Calculated properties

ScCuO2 (P-421m)
functional: GAM
formation energy from the elements: -1.78 eV per atom

ZrSi<sub>3</sub>C<sub>4</sub> (P-4m2, #115)
functional: AK13
m<sub>h</sub>* (harmonic average over directions): 0.817 m0

YZrCu<sub>2</sub>Sn<sub>2</sub> (P-6m2, #187)
functional: LDA
calculated band-gap energy: 0.00 eV

GaInAsSb (P3m1, #156), +0.75% biaxial strain in the (11-20) plane
functional: PBEsol
remark: without LO-TO splitting
highest Γ-point phonon frequency: 245 1/cm

CsRbHOBr (P1, #1), on the lattice of CsRbHOCl
functional: r²SCAN
remark: without LO-TO splitting
highest Γ-point phonon frequency: 3775 1/cm

NiAs-type magnesium telluride (P6<sub>3</sub>/mmc, #194), +1% biaxial strain in the (0001) plane
functional: HSE06
calculated minimum direct energy gap: 2.451 eV
experiment: unstrained MgTe (F-43m): band gap = 3.6 eV

hcp gold, started as hcp
functional: PET-OMAD-S (machine-learned potential)
average volume per atom: 17.0 Å³/atom
experiment: volume = 17.77 Å³/atom (diffraction)

Pb<sub>5</sub>SnS<sub>2</sub>Te<sub>4</sub> (Pm, #6), -3.6% biaxial strain in the (100) plane, other dimensions held
functional: r²SCAN
remark: without LO-TO splitting
highest Γ-point phonon frequency: 195 1/cm

LuTiGe (P4/nmm, #129)
functional: HISS
calculated band-gap energy: 0.00 eV

Y<sub>4</sub>Si<sub>2</sub>N (I4/mmm, #139)
functional: PET-OMAD-S (machine-learned potential)
compression modulus: 86 GPa

VPdS<sub>2</sub> (P-6m2, #187)
functional: PBEsol
directionally averaged resistivity–mean free path product: 17.21 10⁻¹⁶ Ω m²
resistivity–mean free path product in the basal plane: 15.28 10⁻¹⁶ Ω m²
ρλ along the c-axis: 23.04 10⁻¹⁶ Ω m²
Poisson's ratio ν<sub>H</sub> in the Hill approximation: 0.300
longitudinal wave velocity of the polycrystalline aggregate: 5.929 km/s
aggregate shear-wave velocity V<sub>S</sub>: 3.168 km/s

Ca<sub>6</sub>GeO<sub>8</sub> (Fm-3m, #225)
functional: PBEsol
ε<sub>s</sub>: 12.7

GaAl<sub>3</sub>P<sub>3</sub>N (Amm2, #38)
functional: MACE-MPA-0 (machine-learned potential)
formation energy from the elements: -0.55 eV per atom

Cd<sub>4</sub>PbS<sub>3</sub>Se<sub>2</sub> (Imm2, #44)
functional: PET-OMat-S+D3(BJ) (machine-learned potential)
Voigt–Reuss–Hill shear modulus: 7.86 GPa
modulus of elasticity (Hill average): 22.23 GPa
Poisson's ratio ν<sub>H</sub> in the Hill approximation: 0.414
longitudinal wave velocity of the polycrystalline aggregate: 3.180 km/s
aggregate shear-wave velocity V<sub>S</sub>: 1.217 km/s
Θ<sub>D</sub> (elastic): 134.5 K

ScInAl<sub>2</sub>N<sub>4</sub> (P2/m, #10)
functional: PBEsol
remark: without LO-TO splitting
highest Γ-point phonon frequency: 657 1/cm

SnSTe (P6<sub>3</sub>mc, #186), +1% uniaxial strain along [1-100]
functional: rVV10
average volume per atom: 27.8 Å³/atom